Computed values

We ran DFT-r2SCAN on BaIrO$_{3}$ (C2/c) and found that its a is 5.741 angstrom, its b is 9.923 angstrom, its lattice constant c is 14.39 angstrom and its angle β between the conventional lattice vectors a and c is 91.67 degrees. Experimentally, it has a = 5.746, b = 9.929, c = 14.343 Å (6-layer polytype, polycrystal, powder X-ray diffraction, on the paper's own axes).
We ran DFT-r2SCAN on a $\mathrm{Ge_{Si}}$ center in S$_{5}$Sc$_{6}$Si (C2/m) (1 of 4 replaced) and found that its a is 6.450 angstrom, its b is 11.16 angstrom, its lattice constant c is 6.446 angstrom, its average distance from the dopant site to its 6 nearest neighbors is 2.623 angstrom and its ΔV$_{atom}$/V$_{atom}$ is 0.091 %.
We ran DFT-r2SCAN on Ru substituting for Fe in Fe2PtNiN (P4/mmm) (1 in 12) and found that its a is 3.872 angstrom, its lattice constant c is 3.796 angstrom, its average distance from the dopant site to its 2 nearest neighbors is 1.990 angstrom and its ΔV$_{atom}$/V$_{atom}$ is 1.109 %.
We ran DFT-r2SCAN on a $\mathrm{Cd_{Sn}}$ center in FeNb$_{6}$Sn$_{2}$ (P31m) (1 of 6 replaced) and found that its a is 7.469 angstrom, its lattice constant c is 3.381 angstrom, its average distance from the dopant site to its 9 nearest neighbors is 2.887 angstrom and its ΔV$_{atom}$/V$_{atom}$ is -0.240 %.
When Br$_{6}$HgRbSc (P312) is calculated with DFT-r2SCAN, the a is 7.121 angstrom and the lattice constant c is 7.568 angstrom.
When a $\mathrm{Br_{Se}}$ center (site 2 of 3) in Mo$_{3}$Se$_{3}$Te$_{5}$W (P3m1) (1 of 9 replaced) is calculated with rev-vdW-DF2, the a is 3.450 angstrom, the lattice constant c is 27.38 angstrom, the average distance from the dopant site to its 3 nearest neighbors is 2.674 angstrom and the ΔV$_{atom}$/V$_{atom}$ is 0.197 %.
We ran DFT-r2SCAN on a $\mathrm{Hg_{Al}}$ center in AgAlSe$_{4}$Sn (Imma) (1 of 4 replaced) and found that its a is 7.743 angstrom, its b is 7.946 angstrom, its lattice constant c is 11.21 angstrom, its average distance from the dopant site to its 6 nearest neighbors is 2.804 angstrom and its ΔV$_{atom}$/V$_{atom}$ is 2.100 %.
We ran DFT-r2SCAN on a $\mathrm{Pb_{In}}$ center (site 3 of 4) in In$_{3}$N$_{2}$P (R3) (1 of 12 replaced) and found that its a is 6.540 angstrom, its lattice constant c is 18.54 angstrom, its average distance from the dopant site to its 4 nearest neighbors is 2.469 angstrom and its ΔV$_{atom}$/V$_{atom}$ is 2.549 %.
When Sn substituting for Ga (site 4 of 4) in Ga7Al3 (P-1) (1 in 28) is calculated with DFT-PBEsol (remark: doubtful: the cells may differ in a second way, such as a distortion that only some of them made, so their differences needn't come from the stated change), the a is 2.915 angstrom, the b is 5.816 angstrom, the lattice constant c is 10.54 angstrom, the average distance from the dopant site to its 12 nearest neighbors is 3.011 angstrom and the ΔV$_{atom}$/V$_{atom}$ is 2.267 %.
We ran r2SCAN+D3(BJ) on Pb substituting for In (site 2 of 3) in InTe (C2/m) (1 in 18) and found that its a is 18.47 angstrom, its b is 4.338 angstrom, its lattice constant c is 11.04 angstrom, its average distance from the dopant site to its 4 nearest neighbors is 2.999 angstrom and its ΔV$_{atom}$/V$_{atom}$ is 0.080 %.
When a $\mathrm{P_{Se}}$ center (next to 3 In) in In$_{4}$Se$_{8}$Sn (R3m) (1 of 16 replaced) is calculated with DFT-r2SCAN, the a is 7.979 angstrom, the lattice constant c is 19.39 angstrom, the average distance from the dopant site to its 3 nearest neighbors is 2.560 angstrom and the ΔV$_{atom}$/V$_{atom}$ is -0.004 %.
We ran DFT-r2SCAN on CuMg$_{4}$Rh$_{3}$ (I4/mmm) and found that its a is 4.380 angstrom, its lattice constant c is 12.31 angstrom, its calculated density is 6.603 g/cm³, its average nearest-neighbor distance is 2.662 angstrom and its shortest interatomic distance is 2.650 angstrom.